- hexagonal YPtP [P-6m2, No. 187], element: Pt: r²SCAN, with a core hole mean Pt 4f7/2 core-level binding energy from core-hole calculations 72.21 eV, maximum Pt 4f7/2 BE difference between sites 0.00 eV
- monoclinic Zn3In2Ge3N8 [Pc, No. 7]: r2SCAN enthalpy of formation -0.24 eV per atom
- tetragonal thorium nitride chloride [P4/nmm, No. 129], temperature: 300: Boltzmann equation in r²SCAN BTE-calculated mean phonon thermal conductivity κph at 300 K using the r²SCAN functional 7.98 W m-1 K-1
- orthorhombic TiPO3N [Ama2, No. 40]: r²SCAN+D4 atomic volume 10.7 Å^3/atom
- rhombohedral GaGeS [R-3m, No. 166]: r²SCAN+rVV10, averaged at 300 K mean hole effective mass mh* 0.39 m0
- orthorhombic Li3RhH4 [Cmcm, No. 63]: r2SCAN density 2.90 g cm⁻³, energy relative to competing phases -15 meV/atom, E_coh per atom 2.91 eV per atom
- monoclinic AgTeS [P2/m, No. 10]: r2SCAN atomic volume 25.4 Å^3/atom
- trigonal Na2TiMo2O9 [P3c1, No. 158]: r2SCAN total magnetic moment per atom 0.00 Bohr magnetons per atom
- CuGe2P3 [Cc]: r²SCAN+rVV10 static dielectric constant 17.0
- tetragonal Yb2AlGe2 [P4/mbm, No. 127]: r2SCAN density 8.21 g cm⁻³, energy relative to competing phases 0 meV/atom, E_coh per atom 3.79 eV per atom, electronic density of states at the Fermi level N(EF) 0.86 per eV per atom
- monoclinic CsSnBr2F [P21/c, No. 14]: r²SCAN+rVV10 atomic volume 34.1 Å^3/atom
- Li7Ti2Al3 [P4mm]: r2SCAN atomic volume 17.3 Å^3/atom
- rhombohedral lithium hexafluorotantalate [R-3, No. 148]: r2SCAN atomic volume 13.3 Å^3/atom
- cubic PuPt4Ge12 [Im-3, No. 204]: PBEsol maximum local moment m_max 5.14 Bohr magnetons, μ0M 0.00 T, absolute DOS spin polarization at EF 0.0 %, energy change from FM to the most stable non-FM ordering -13 meV per magnetic atom
- monoclinic bismuth(I) bromide [C2/m, No. 12]: r²SCAN+rVV10, averaged at 300 K mean hole effective mass mh* 0.59 m0
- rhombohedral potassium hexafluoroiodate(V) [R-3m, No. 166]: vdW-DF3-opt2 total magnetic moment per atom 0.00 Bohr magnetons per atom
- tetragonal ZrGa3 [I4/mmm, No. 139]: PBEsol intrinsic (phonon-limited) resistivity along the easy transport direction at 300 K 12.85 uOhm cm, ratio of the resistivity along the least conductive direction to that along the most conductive 1.07, ρph(77 K) from Ziman's resistivity formula 2.09 uOhm cm, relative temperature coefficient of the electron-phonon resistivity, d(ln ρ)/dT, at 300 K 0.36 % per K, Drude relaxation time at 300 K 14.5 fs, DFT-PBEsol intraband plasma frequency 5.08 eV
- cubic CsPdCl3 [Pm-3m, No. 221], spin-unpolarized: r²SCAN+rVV10 enthalpy of formation -1.43 eV per atom
- Heusler Pd2HfAl [Fm-3m]: r²SCAN+rVV10 enthalpy of formation -0.83 eV per atom
- orthorhombic W2MoMnB4 [Pmm2, No. 25]: phonons alone in PBEsol, with the spins held in order, at 300 K phonon-limited electron MFP at 300 K 6.0 nm, ρph(300 K) 19.44 uOhm cm
- cubic sodium tetrathioarsenate [I-43m, No. 217]: r2SCAN enthalpy of formation -0.92 eV per atom
- orthorhombic Ba2NbO3N [Imm2, No. 44]: r2SCAN density 6.13 g cm⁻³, energy relative to competing phases 20 meV/atom, E_coh per atom 6.04 eV per atom
- NaI [P63/mmc]: r2SCAN optical dielectric constant 2.70 [experiment: NaI (phase not stated): electronic permittivity 2.93 (4 K)]
- orthorhombic sodium metagermanate [Cmc21, No. 36]: G0W0 from r²SCAN smallest direct quasiparticle gap from G0W0 on top of r2SCAN 6.50 eV, offset of the smallest direct gap above the band gap in G0W0 starting from r2SCAN 0.25 eV
- cubic CsInSiF6 [F-43m, No. 216]: G0W0 from r²SCAN, before the exciton calculated G₀W₀ quasiparticle gap (excitonic effects neglected) 8.36 eV
- cubic CaTl3 [Pm-3m, No. 221]: r²SCAN+rVV10 atomic volume 27.3 Å^3/atom [experiment: volume 27.54 Å³/atom (diffraction)]
- rhombohedral RbClF2 [R-3m, No. 166]: HSE06 calculated minimum direct energy gap 5.57 eV
- hexagonal TaSb [P63/mmc, No. 194]: r²SCAN+rVV10 calculated Eg 0.00 eV
- orthorhombic PrBiO3 [Pnma, No. 62]: r²SCAN, of the electrons alone, at long wavelengths real part of the refractive index 2.430, birefringence magnitude 0.122
- CdCN2 [R-3m]: r²SCAN+D4 (remark: without LO-TO splitting) highest Γ-point phonon frequency 2049 cm^-1
- monoclinic TlPb2S2Br [C2/m, No. 12]: r²SCAN+rVV10 atomic volume 28.3 Å^3/atom
- orthorhombic Rh2IrPt4Cu2 [Immm, No. 71]: r²SCAN+rVV10 density 17.29 g cm⁻³, E_coh per atom 5.84 eV per atom, electronic density of states at the Fermi level N(EF) 1.035 per eV per atom